Simulation summary

3R-AgInO<sub>2</sub> by PBEsol -> volume 15 Å³ per atom [experiment: volume = 14.63 Å³/atom (diffraction)]
Ti3AlC2 (space group P63/mmc) by RPBE -> volume 13 Å³ per atom
KAg11V4O16 (space group Pbca) by PBE+D3 -> volume 14 Å³ per atom
EuIn<sub>2</sub>As<sub>2</sub> (space group P6<sub>3</sub>/mmc, hexagonal) by RPBE -> volume 30 Å³ per atom [experiment: volume = 27.42 Å³/atom (90 K, diffraction)]
Ba2ZrS4 (space group I4/mmm) by HSE06 -> volume 28 Å³ per atom
CoP<sub>2</sub> (space group P2<sub>1</sub>/c, monoclinic) by PBE+U -> volume 13 Å³ per atom
Pb7Bi4Se13 (space group C2/m) by PBE+D3 -> volume 29 Å³ per atom [experiment: volume = 28.43 Å³/atom (100 K, diffraction)]
TlBiS<sub>2</sub> (space group R-3m, rhombohedral) by r2SCAN -> volume 27 Å³ per atom [experiment: volume = 26.59 Å³/atom (295 K, diffraction)]